Compound	Symmetry	Case	Theory	Remark	Result	experiment
zircon-type YCrO₄	-	-	PBEsol	-	a-axis length 7.087 angstrom; cell length c 6.199 angstrom	a = 7.089, c = 6.281 Å (zircon, 300 K, powder XRD)
Ca2AlNbO6	P21/c	-	HSE06+D3	-	enthalpy of formation -3.20 eV per atom	-
Sm₂Ti₂O₅S₂	No. 139	-	PBEsol	-	a-axis length 3.801 angstrom; cell length c 22.840 angstrom	a = 3.819, c = 22.964 Å (diffraction)
NiPS3	C2/m	-	vdW-DF-cx	in its own antiferromagnetic order	net magnetic moment μ 0.00 μB/atom	-
A15 Nb₃Al	-	-	BEEF-vdW	-	volume per atom 17.6 Å3/atom	-
Sn2Ta2O7	Fd-3m	on the r2SCAN structure	DD-r²SCANH with spin-orbit coupling	-	theoretical smallest direct gap 2.46 eV	-
rutile SnO₂	-	-	r²SCAN+D3	-	volume per atom 12.0 Å3/atom	volume = 11.97 Å³/atom (diffraction)
Na2SiO3	Cmc21	-	HSE06+D3	-	theoretical smallest direct gap 6.25 eV	-
perovskite BaZrS3	Pnma	-	revPBE	-	theoretical band gap E_g 1.12 eV	band gap = 1.92 eV (single crystal, 295 K, band-to-band photoluminescence)
AlB2-type HfB2	P6/mmm	-	LAK	-	bulk modulus K 261 GPa	bulk modulus = 282 GPa (powder, radial X-ray diffraction under pressure)
C15 YFe₂	-	-	vdW-DF2	-	net magnetic moment μ 1.09 μB/atom	saturation moment per atom = 0.97 μB
MnGeAs₂	No. 122	-	r²SCANh	-	theoretical smallest direct gap 2.00 eV	-
Cs-I	-	-	AM05	-	volume per atom 117.9 Å3/atom	volume = 111.66 Å³/atom (78 K, diffraction)
AgGaTe2	I-42d	-	BEEF-vdW	-	enthalpy of formation -0.28 eV per atom	formation enthalpy = -140.2 kJ/mol
KCu₄AsS₄	No. 4	geometry: r2SCAN	HSE06 with spin-orbit coupling	-	theoretical smallest direct gap 2.27 eV	-
LiCu3TiS4	P-43m	-	vdW-DF2	-	a-axis length 5.656 angstrom	a = 5.506 Å (single crystal, 293 K, single-crystal X-ray diffraction)
hcp Co	P63/mmc	-	AM05	-	a-axis length 2.455 angstrom; cell length c 3.963 angstrom	a = 2.507, c = 4.069 Å (293 K)
CsCl-type PdIn	-	-	r2SCAN	-	transverse sound velocity 1.81 km/s; θ_D 230 K	-
tetragonal TlInSe₂	-	-	r²SCANh	-	theoretical smallest direct gap 1.45 eV	smallest direct gap = 1.36 eV (TlSe type, single crystal, forbidden direct transition fit, optical absorption)
Fe₂GeO₄	No. 227	-	r2SCAN	-	a-axis length 8.393 angstrom	a = 8.411 Å (spinel)
antimonselite (Sb₂Se₃)	-	-	r²SCAN+D4	-	static ε_r 69.5	static permittivity = 110 (at 10 GHz, approximate)
ε-FeSi	P213	-	rVV10	-	a-axis length 4.466 angstrom	a = 4.489 Å (cubic)
beta-HfB₂O₅	-	-	SCAN	-	a-axis length 4.367 angstrom; unit-cell edge length b 6.886 angstrom; cell length c 8.948 angstrom; unit cell parameter beta 90.72 degrees	a = 4.385, b = 6.906, c = 8.976 Å (X-ray diffraction, on the paper's own axes)
wolframite-type ZnWO₄	-	-	revPBE+D3	-	enthalpy of formation -1.82 eV per atom	formation enthalpy = -293 kcal/mol (298 K)
phenakite (Be₂SiO₄)	-	-	r²SCAN+D4	-	bulk modulus K 193 GPa	bulk modulus = 208.6 GPa (phenakite, 298 K)
Pr₂Te₄O₁₁	No. 15	-	revTPSS	-	enthalpy of formation -1.83 eV per atom	-
Cd4P2I3	Pbca	-	r²SCAN-L	-	a-axis length 12.744 angstrom; unit-cell edge length b 13.056 angstrom; cell length c 12.837 angstrom	a = 12.654, b = 12.89, c = 12.725 Å (diffraction, on the paper's own axes)
BaGd2CuO5	Pnma	-	PBE0	in its own antiferromagnetic order	net magnetic moment μ 0.00 μB/atom	-
h-HoMnO₃	-	-	vdW-DF-cx	-	bulk modulus K 167 GPa	-
hcp Ru	No. 194	-	revPBE+D3	-	a-axis length 2.688 angstrom; cell length c 4.247 angstrom	a = 2.704, c = 4.281 Å (293 K)
BaZnP₂O₇	No. 2	-	r²SCANh	-	static ε_r 8.5	-
n = 2 Ruddlesden–Popper Sr₃Ti₂O₇	-	-	r²SCAN+D3	-	theoretical smallest direct gap 2.63 eV	-